Compound	Space group	Case	experiment	Method	Atomic volume [A^3/atom]
Th3Si2	P4/mbm	+1% biaxial strain in the (100) plane	unstrained Th3Si2 (P4/mbm): volume = 25.50 Å³/atom (diffraction)	PBEsol	25.0